First-principles data

[r2SCAN meta-GGA] AgLiCsF6 in P-31c: ρ = 3.784 g/cm^3, avg. NN distance r_NN = 2.096 Å, lattice parameter along the a axis = 5.268 Å, lattice parameter c = 13.21 Å, mean Cs-site bond distance (CN = 6) = 2.932 Å
[r2SCAN+D3(BJ)] SbSe2 in P63/mmc: ρ = 6.127 g/cm^3, avg. NN distance r_NN = 2.838 Å, lattice parameter along the a axis = 3.821 Å, lattice parameter c = 11.99 Å, shortest interatomic distance involving Sb = 2.838 Å
[r2SCAN meta-GGA] SnMg4Se2Te3 in R3m: ρ = 4.994 g/cm^3, avg. NN distance r_NN = 2.901 Å, lattice parameter along the a axis = 4.124 Å, lattice parameter c = 51.25 Å, mean Mg-site bond distance (CN = 6) = 2.883 Å
[GGA-PBEsol] HfLiRbF6 in P312: ρ = 4.199 g/cm^3, avg. NN distance r_NN = 2.090 Å, lattice parameter along the a axis = 5.403 Å, lattice parameter c = 6.021 Å, mean Hf-site bond distance (CN = 6) = 1.994 Å
[r2SCAN meta-GGA] Ni4Rh3PdAs2P2 in P1: ρ = 9.400 g/cm^3, avg. NN distance r_NN = 2.285 Å, lattice parameter along the a axis = 6.975 Å, unit-cell edge length b = 6.977 Å, lattice parameter c = 7.123 Å
[GGA-PBEsol] RbCsAs2O5 in P1: ρ = 4.319 g/cm^3, avg. NN distance r_NN = 2.017 Å, lattice parameter along the a axis = 5.136 Å, unit-cell edge length b = 6.369 Å, lattice parameter c = 6.384 Å, mean As-site bond distance (CN = 5) = 1.972 Å
[r2SCAN meta-GGA] Cu4MgCaSr2Sb4 in C2/m: ρ = 5.723 g/cm^3, avg. NN distance r_NN = 2.781 Å, lattice parameter along the a axis = 18.23 Å, unit-cell edge length b = 4.450 Å, lattice parameter c = 7.728 Å, conventional unit cell angle β = 114.7 deg
[r2SCAN meta-GGA] Cu2C2N2TeSe in P3m1: ρ = 3.711 g/cm^3, avg. NN distance r_NN = 1.540 Å, lattice parameter along the a axis = 4.184 Å, lattice parameter c = 22.77 Å, mean distance between the Te site and its first-shell neighbors = 2.045 Å
[r2SCAN meta-GGA] IrV7 in I4/mmm: ρ = 8.627 g/cm^3, avg. NN distance r_NN = 2.554 Å, lattice parameter along the a axis = 4.209 Å, lattice parameter c = 11.92 Å, mean Ir-site bond distance (CN = 8) = 2.588 Å
[rev-vdW-DF2] BiMnRb in P4/nmm: ρ = 6.015 g/cm^3, avg. NN distance r_NN = 3.105 Å, lattice parameter along the a axis = 4.729 Å, lattice parameter c = 8.626 Å, mean Bi-site bond distance (CN = 4) = 2.840 Å; vs experiment: a = 4.785 Å (powder, 4.2 K, neutron diffraction)
[r2SCAN meta-GGA] SnIr6Hf in Amm2: ρ = 19.51 g/cm^3, avg. NN distance r_NN = 2.775 Å, lattice parameter along the a axis = 7.886 Å, unit-cell edge length b = 5.597 Å, lattice parameter c = 16.78 Å
[r2SCAN meta-GGA] MoCrP2 in P-3m1: ρ = 6.534 g/cm^3, avg. NN distance r_NN = 2.359 Å
[r2SCAN meta-GGA] Cr3Si-type Nb3Sb, -2% uniaxial strain along [001]: ρ = 9.144 g/cm^3, avg. NN distance r_NN = 2.694 Å, shortest Sb–neighbor distance in the first coordination shell = 2.909 Å, longest Sb–neighbour distance in the first coordination sphere = 2.962 Å, average transverse strain = 0.477 %; vs experiment: unstrained Nb3Sb (β-W, Pm-3n): density 9.126 g/cm³
[r2SCAN meta-GGA] Sn8AuPdLa4 in Cm: ρ = 7.744 g/cm^3, avg. NN distance r_NN = 2.894 Å, lattice parameter along the a axis = 9.063 Å, unit-cell edge length b = 9.021 Å, lattice parameter c = 9.755 Å, conventional unit cell angle β = 103.4 deg
[r2SCAN meta-GGA] TiTaNiGa5 in P4/mmm: ρ = 8.801 g/cm^3, avg. NN distance r_NN = 2.650 Å, lattice parameter along the a axis = 3.748 Å, lattice parameter c = 8.544 Å, mean Ga-site bond distance (CN = 12) = 2.793 Å
[r2SCAN meta-GGA] β-mercury sulfide in F-43m, +1.2% uniaxial strain along [110]: ρ = 7.361 g/cm^3, avg. NN distance r_NN = 2.573 Å, shortest S–neighbor distance in the first coordination shell = 2.573 Å, longest S–neighbour distance in the first coordination sphere = 2.575 Å, average transverse strain = -0.465 %; vs experiment: unstrained HgS (β (black), F-43m): density 7.73 g/cm³ (powder)